MgO (P42/mnm, no. 136) by DFT-r2SCAN (remark: doubtful: differences from other cells or methods may come from unequal k-meshes, smearings or other settings; without LO-TO splitting) → maximum zone-center phonon frequency (no LO-TO splitting) 635 1/cm [lab value: MgO (rocksalt, Fm-3m): highest zone-centre phonon 396 cm⁻¹ (single crystal, 300 K, infrared spectroscopic ellipsometry)]
WLuCa2O6 (C2/m, no. 12) by DFT-HSE06 (remark: doubtful: the cells may be in different spin or electronic states, so their differences needn't come from the stated change) → mean density of states in a window of roughly ±0.2 eV centred on EF 0.249 states/eV per atom
Zr3O2S (P63/mmc, no. 194), lattice fixed to that of Zr3C2S by DFT (LDA) → mean density of states in a window of roughly ±0.4 eV centred on EF 0.581 states/eV per atom
BeO (Pm-3n, no. 223), external pressure of 10 GPa by PBE0 → calculated direct gap Eg,dir 8.019 eV [lab value: BeO (P63mc) at ambient pressure: band gap 10.6 eV]
B2 AlIr (Pm-3m, no. 221), +1.5% isotropic strain within the (110) plane by MACE-MPA-0 (machine-learned potential) → minimum optical phonon frequency ω_min at the Γ point (imaginary modes negative) 219.0 1/cm
GaV4Ge (P4/mmm, no. 123) by MACE-MPA-0 (machine-learned potential) → formation energy -0.24 eV per atom
PbLaS2F (P4/nmm) by PET-MAD-S 1.6 (machine-learned potential) (remark: without LO-TO splitting) → maximum zone-center phonon frequency (no LO-TO splitting) 363 1/cm
Al2Sn2Se3S (Fmm2), -4.5% uniaxial strain along [010] by DFT-r2SCAN → minimum optical phonon frequency ω_min at the Γ point (imaginary modes negative) 50.89 1/cm
Mg2KRbAs2 (P4mm, no. 99) by PET-OMat-S (machine-learned potential) → formation energy -0.66 eV per atom
CoLuBN (P4/nmm, no. 129) by MS1 → formation energy -1.07 eV per atom
Rb2CdF2I2 (I4/mmm), -0.5% biaxial strain in the (001) plane by SevenNet-0+D3(BJ) (machine-learned potential) → cell volume per atom 28.4 A^3/atom
beta1-AlCu3, uniaxially strained by +1.5% along [111] by MS-PBEl → mean density of states in a window of roughly ±0.2 eV centred on EF 0.264 states/eV per atom, mean magnitude of the group velocity on the Fermi surface 11.88 10⁵ m/s, strain-induced change in total energy 1.605 meV per atom, applied uniaxial stress (σ > 0 for tension) 4.278 GPa